Computed values

CoCu [P-3m1, #164], 10 GPa; MEAM (force field); cell volume per atom 10.9 Å3/atom
ordered Mg0.2Cd0.4Hg0.4Te [Imm2, #44]; PET-OMat-S (machine-learned potential); cell volume per atom 36.2 Å3/atom
BaCa2NP [P4/mmm, #123], 6 GPa; HSE12s; cell volume per atom 22.5 Å3/atom
Cl2Sr [P6_3/mmc, #194]; DFT-PBEsol; cell volume per atom 24.1 Å3/atom; vs measured: Cl2Sr (Fm-3m): volume = 28.23 Å³/atom (diffraction)
F6Ge4O [R3, #146]; rev-vdW-DF2; cell volume per atom 19.7 Å3/atom
Cu3Pt [Pmm2, #25]; DFT-PBEsol; cell volume per atom 12.5 Å3/atom
Fe3B [I-42m], -3% biaxial strain in the (001) plane; PET-OMat-S (machine-learned potential); cell volume per atom 9.2 Å3/atom
HgNaPS4 [I-4, #82]; r2SCAN+rVV10; cell volume per atom 26.2 Å3/atom
Ag5CuLa4 [Amm2, #38]; DFT-PBEsol; cell volume per atom 24.4 Å3/atom
SiW2 [P-31m, #162]; DFT-r2SCAN; cell volume per atom 17.7 Å3/atom
C2H6Cl5SeTa [Cmc2_1, #36], (001) in-plane biaxial strain of +2%; HSE06+D3; cell volume per atom 18.5 Å3/atom
HfCr2N [Cmmm]; BLYP; cell volume per atom 12.9 Å3/atom
MoNiRu2 [P4/mmm, #123]; rMS-RPBEl; cell volume per atom 13.2 Å3/atom
Sb8S9 [R-3m]; rev-vdW-DF2; cell volume per atom 25.1 Å3/atom
ordered SbGaS0.5Se2.5 [P-3m1, #164], -0.5% axial strain in the [11-20] direction; r2SCAN+D3(BJ); cell volume per atom 23.6 Å3/atom
S [P2_1/c, #14]; r2SCAN+D3(BJ); cell volume per atom 24.3 Å3/atom; vs measured: volume = 24.41 Å³/atom (diffraction)
Cl6W [R-3, #148], 6 GPa; vdW-DF-C09; cell volume per atom 19.9 Å3/atom; vs measured: Cl6W (R-3) at ambient pressure: volume = 25.50 Å³/atom (diffraction)
Ta4Ir5P5 [I-4]; DFT-r2SCAN; cell volume per atom 17.9 Å3/atom
C4H10N12O8 [C2/c, #15], 1.5 GPa; PET-OMat-S+D3(BJ) (machine-learned potential) (remark: doubtful: it relaxed to a cell whose proportions differ from the given one's by over 8%); cell volume per atom 9.3 Å3/atom; vs measured: C4H10N12O8 (C2/c) at ambient pressure: volume = 10.27 Å³/atom (296 K, diffraction)
Co3Ni3Pd2 [Pmmm, #47]; EAM (force field); cell volume per atom 12.1 Å3/atom
Al4Ti3 [I4/mmm, #139]; DFT-r2SCAN; cell volume per atom 16.1 Å3/atom
Al2In4Y3 [C2/m, #12]; DFT (LDA); cell volume per atom 22.2 Å3/atom
Cs2I6Mn [Fm-3m, #225]; SevenNet-l3i5 (machine-learned potential); cell volume per atom 44.8 Å3/atom
CaBi2TiO6 [R3], at 8 GPa; DFT-r2SCAN; cell volume per atom 13.1 Å3/atom